r2SCAN gives Al₄Pd₂Zn (Cmmm) an E_form of -0.50 eV atom⁻¹.
PBEsol gives low quartz (silicon(IV) oxide) (at 3 gigapascals) a C33 of 121.9 GPa, a C44 of 54.90 GPa, a VRH Poisson's ratio of 0.172, an isotropic aggregate VP of 5.955 km s⁻¹, a transverse wave speed cT in a polycrystalline solid of 3.748 km s⁻¹ and an elastic-constant Debye temperature TD of 537.6 K. Measurements on SiO2 (P3221) find a longitudinal speed of sound of 6.02 km/s (from the elastic constants, on a single crystal). Measurements on SiO2 (alpha quartz, P3121) at ambient pressure find a Poisson's ratio of 0.084. Measurements on SiO2 (quartz, P3121) at ambient pressure find a C44 of 57.9 GPa (single crystal, 293 K), a transverse speed of sound of 3850 m/s (single crystal, 0° Y-cut thickness shear, constant field) and a Debye temperature of 586 K (single crystal). Measurements on SiO2 (α-quartz, P3121) at ambient pressure find a C33 of 107.7 GPa (single crystal).
revPBE0 gives o-hafnium(IV) oxide (Pca2₁) a computed electronic band gap of 6.82 eV. In the lab, HfO2 (amorphous) shows a band gap of 5.7 eV (electron energy loss spectroscopy).
r2SCAN predicts that SSc₄Se₃Te₂ (C2) ((010) biaxial strain, ε = -1%) has a maximum first-shell Te–neighbour separation r_max of 2.921 Å and an out-of-plane strain normal to (010) of 0.772 %.
r2SCAN gives IrNi (R-3m) a cell volume per atom of 12.6 Å³ per atom.
PBEsol gives Ba2MgB2O6 (R-3m) a static dielectric constant ε0 of 12.2.
PET-OMat-S (machine-learned potential) predicts that CuNb₅ (Cmmm) (keeping the V₅Cu lattice) has a lowest zone-center optical phonon frequency (negative if imaginary) of 135.5 1/cm.
r2SCAN gives MgTa2S6 (Imm2) a crystal density of 4.917 g/cm3, an average nearest-neighbor distance of 2.373 Å, a lattice constant a of 6.834 Å, a length of lattice vector b of 9.074 Å, a unit-cell edge length c of 6.301 Å and an average distance from the S site to the atoms in its nearest-neighbour shell of 2.468 Å.